Computed values

Q: What does PET-OMAD-S+D3(BJ) (machine-learned potential) give for a 2D sheet of Sb2SSe2 (bilayer, one layer rotated by 180°, Se directly above S)?
A: The interlayer binding energy Eb of the two sheets is 0.610 J m⁻².

Task: estimate the hybrid DFT (HSE06) result for TaNbPd2 (space group Pmma) (1 + 1 superlattice).
Answer: DOS within ~0.4 eV of EF 0.500 states/eV per atom

Task: estimate the SevenNet-0 (machine-learned potential) result for ScCuSi (space group P63/mmc).
Answer: V/N 16.0 Å³ per atom

Task: estimate the hybrid DFT (HSE06) result for the Pt-Au compound Pt3Au (space group Pm-3m).
Answer: calculated VBM–CBM gap 0.00 eV

Task: estimate the DFT (r2SCAN) result for BiCs2SbS4 (space group P3m1) (superlattice with 3/3 periodicity).
Answer: effective mass of electrons 0.28 m_e

Q: What does PET-OMAD-S (machine-learned potential) give for Ta6AlGa (space group Amm2) (1 + 1 superlattice)?
A: The ΔHf is -0.14 eV atom⁻¹.

Task: estimate the hybrid DFT (HSE06) result for the Sr-Rh compound Sr2Rh (space group Fm-3m).
Answer: calculated VBM–CBM gap 0.00 eV

Task: estimate the hybrid DFT (HSE06) result for AlB2-type YSi2.
Answer: V/N 19.0 Å³ per atom
As measured, YSi2 (P6/mmm) has a volume of 17.71 Å³/atom (diffraction).